Calculated properties

According to DFT-r2SCAN, Al7Zr6 in R-3m has a ΔE_f of -0.56 eV/atom. At the r2SCAN+rVV10 level, La2HgI6 in P-31m shows a ΔE_f of -1.44 eV/atom. According to DFT-r2SCAN, InAuSc in P-62c has a ΔE_f of -0.75 eV/atom. According to r2SCAN+rVV10, SbNH3F6 in C2/c has a ΔE_f of -1.84 eV/atom. At the DFT-r2SCAN level, InNi2U2 in P4/mbm shows a ΔE_f of -0.19 eV/atom. According to DFT-r2SCAN, ScRh6Al5 in Cmmm has a ΔE_f of -1.16 eV/atom. According to r2SCAN+U, FeZn3Ca4Si8O24 in P1 has a ΔE_f of -2.95 eV/atom. At the DFT-r2SCAN level, titanite-type CaSi2O5 in C2/c shows a ΔE_f of -3.12 eV/atom. When CaSi2O5 (P-1) is measured, the formation enthalpy is -2483 kJ/mol, or -3.217 eV per atom (by high-temperature oxide melt calorimetry). At the r2SCAN+rVV10 level, NpHo2Rb2Se6 in C2/m shows a ΔE_f of -1.92 eV/atom. According to DFT-r2SCAN, RhNiMo2 in Pmmn has a ΔE_f of -0.09 eV/atom. At the DFT-r2SCAN level, CaB12H12 in C2/c shows a ΔE_f of -0.36 eV/atom. At the r2SCAN+rVV10 level, C13H9BrN4 in Cc shows a ΔE_f of 0.09 eV/atom.